Calculated properties

| formula | symmetry | system | theory | result | observed |
|---|---|---|---|---|---|
| defect chalcopyrite CdIn2Te4 | I-4 | - | DFT-PBEsol | unit-cell parameter a 6.234 Å; c 12.42 Å; ρ 5.865 g/cm3; average nearest-neighbour interatomic distance 2.808 Å | a = 6.205, c = 12.401 Å (X-ray diffraction), density = 5.9 g/cm³ (defect chalcopyrite) |
| CoB | Pnma, orthorhombic | (010) plane strained biaxially by -3% | DFT-r2SCAN | unit-cell parameter a 4.960 Å; unit-cell edge length b 3.130 Å; c 3.765 Å; ρ 7.926 g/cm3; average nearest-neighbour interatomic distance 1.938 Å; minimum first-shell coordination distance d_min of B 1.867 Å | CoB (Pnma): a = 5.25, b = 3.042, c = 3.956 Å (powder X-ray diffraction, on the paper's own axes); unstrained CoB (Pnma): density = 7.25 g/cm³ (291 K) |
| La2YO3 | P-3m1 | +2.4% biaxial strain in the (0001) plane | DFT-r2SCAN | unit-cell parameter a 3.599 Å; c 8.724 Å; ρ 7.038 g/cm3; average nearest-neighbour interatomic distance 2.460 Å; minimum first-shell coordination distance d_min of O 2.376 Å; maximum distance from O to its first-shell neighbors 2.711 Å | - |
| TiZr2HfO8 | Cmm2, orthorhombic | - | DFT-r2SCAN | unit-cell parameter a 6.764 Å; unit-cell edge length b 6.774 Å; c 6.356 Å; ρ 6.122 g/cm3; average nearest-neighbour interatomic distance 2.023 Å | - |